Calculated properties

With TM, we obtain for SnCsSbBr₆ (space group P312, #149) a V/N of 42.3 Å3/atom.

With r²SCAN, we obtain for Ti2PSb (space group P63/mmc) (+1% uniaxial strain along [11-20]) a V/N of 18.1 Å3/atom.

With N12, we obtain for PtLa₂As₂ (space group P6₃/mmc, #194) (under biaxial strain of -1.5% in the (0001) plane) a V/N of 24.0 Å3/atom.

With r2SCAN+SOC, we obtain for PtRh₂Sc₃ (space group P4/mmm, #123) (under biaxial strain of -2% in the (001) plane) (remark: doubtful: the k-mesh, or the interpolation on it, may be too coarse) a V/N of 16.6 Å3/atom.

Calculations on Au₂Ni (space group Cmmm, #65) (Cmmm ordering) with EAM (force field) (remark: doubtful: it relaxed to a cell whose proportions differ from the given one's by over 8%) yield a V/N of 15.1 Å3/atom.

Calculations on YNiSi (space group I41md) with HISS yield a V/N of 17.9 Å3/atom.

Calculations on Pd₁₀VNb (space group C2/m, #12) with r²SCAN yield a V/N of 15.0 Å3/atom.

Calculations on InZnEu (space group Imm2, #44) (under biaxial strain of +0.8% in the (001) plane) with SevenNet-0 (machine-learned potential) yield a V/N of 25.7 Å3/atom.

Calculations on ordered Ba₀.₂₅Sr₀.₇₅Se₀.₂₅Te₀.₇₅ (space group Amm2, #38) (under biaxial strain of -2% in the (010) plane) with PET-OMAD-S (machine-learned potential) yield a V/N of 34.6 Å3/atom.

With LDA, we obtain for Y₄AsC₂Se (space group P2/m, #10) a V/N of 18.9 Å3/atom.

Calculations on LuBiO4 (space group I41/a) with HSE06 yield a V/N of 12.7 Å3/atom.

With rVV10, we obtain for SnHgSeTe (space group Amm2, #38) a V/N of 30.3 Å3/atom.

With GGA-PBEsol, we obtain for potassium hexafluoroaluminate (K₃AlF₆) (space group Fm3̄m, #225) (under biaxial strain of -1% in the (001) plane) a V/N of 15.4 Å3/atom.

With PET-OMat-S (machine-learned potential), we obtain for Co3Ni (space group P-6m2) a V/N of 10.8 Å3/atom.

Calculations on Heusler InNi₂U with BEEF-vdW yield a V/N of 17.3 Å3/atom.

Calculations on ScRb₂SbS₄ (space group P2/m, #10) with r²SCAN yield a V/N of 26.0 Å3/atom.

With GGA-PBEsol, we obtain for AlInB8P6Sb4 (space group Pm) a V/N of 16.1 Å3/atom.

With rev-vdW-DF2, we obtain for TiH₄ (space group C2/c, #15) (pressure: 2 GPa) a V/N of 6.3 Å3/atom.

Calculations on B₂CSe (space group I4̄2d, #122) with r²SCAN yield a V/N of 9.9 Å3/atom.

With r2SCAN+D3(BJ), we obtain for C₂Cl₄N₃Bi (space group Cmcm, #63) a V/N of 20.3 Å3/atom.

Calculations on Al₄Ni₃Ru (space group P4/mmm, #123) with HSE06 yield a V/N of 12.1 Å3/atom.

With GGA-PBEsol, we obtain for cubic perovskite SrFeO3 (space group Pm-3m) (+2% biaxial strain in the (111) plane) a V/N of 11.2 Å3/atom.

Measurements on unstrained ZrSi (Cmcm) find a volume of 17.49 Å³/atom (diffraction). With HSE06, we obtain for β-zirconium monosilicide (space group Cmcm, #63) (+2.25% uniaxial deformation along [100]) a V/N of 17.6 Å3/atom.

Calculations on Cd₇S₅SeTe (space group R3m, #160) (pressure: 3 GPa) with r²SCAN yield a V/N of 21.0 Å3/atom.